First-principles data

formula, symmetry, case, measured, theory, remark, result
W₄S₃Se₅, "P3m1, trigonal", -, -, LDA, -, computed bandgap 0.52 eV
Cd2Hg2ZnSe5, R3m, +1.2% biaxial strain in the (10-10) plane, -, Stillinger-Weber (force field), -, mean atomic volume 27.1 Å^3/atom
Ga₃In₂P₄Sb, "R3m, rhombohedral", "biaxial ε∥ = +0.8%, (0001) plane", -, PBE0, -, computed bandgap 0.97 eV
Ni2In-type CaH2, P63/mmc, started as Cmcm, CaH2 (Pnma): formation enthalpy = -186.2 kJ/mol (298 K), PBEsol+D3, -, ΔHf -0.73 eV/atom
Ta₂NiS₆, "P4₂/mnm, tetragonal", -, -, r²SCAN+rVV10, -, density of states within about 0.4 eV of the Fermi energy 0.410 states/eV per atom
Na2RuBr6, R-3, -, -, rVV10, -, wavenumber of the lowest-lying optical phonon at the Brillouin zone centre (negative if imaginary) 35.73 cm^-1
Sn₆AuNi₅, "R3̄, rhombohedral", "-2.25% equibiaxial strain in (0001), other strain components zero", -, HSE06, -, computed bandgap 0.00 eV
Co₄AgTi, "F4̄3m, cubic", -, -, rev-vdW-DF2, doubtful: it includes the strain energy of another functional's geometry, ΔHf -0.06 eV/atom
WTi, "P4/nmm, tetragonal", -, -, LDA, -, density of states within about 0.2 eV of the Fermi energy 1.444 states/eV per atom; average Fermi velocity 3.390 10⁵ m/s
Ni₃Ta, "Fmmm, orthorhombic", -, Ni3Ta (Pmmn): volume = 12.34 Å³/atom (diffraction), PET-OMat-S (machine-learned potential), -, mean atomic volume 12.3 Å^3/atom
La₂OCl, "R3̄m, rhombohedral", -, -, r²SCAN, -, electrical resistivity at 300 K 50.4 micro-ohm cm
ZrAgSn, I4mm, -, -, PBEsol, -, ΔHf -0.19 eV/atom
InCuMg₂S₄, "I4̄2m, tetragonal", -, -, PBEsol, -, mean atomic volume 21.6 Å^3/atom
PbSi₃, "P3m1, trigonal", -, -, rSCAN, -, computed bandgap 0.00 eV
Zr4CN, Cmmm, -, -, PBEsol, -, mean atomic volume 16.2 Å^3/atom
RuRh₃, "Pm3̄m, cubic", in the unit cell of Rh₃Co, -, HISS, without LO-TO splitting, highest Γ-point phonon frequency 204 cm^-1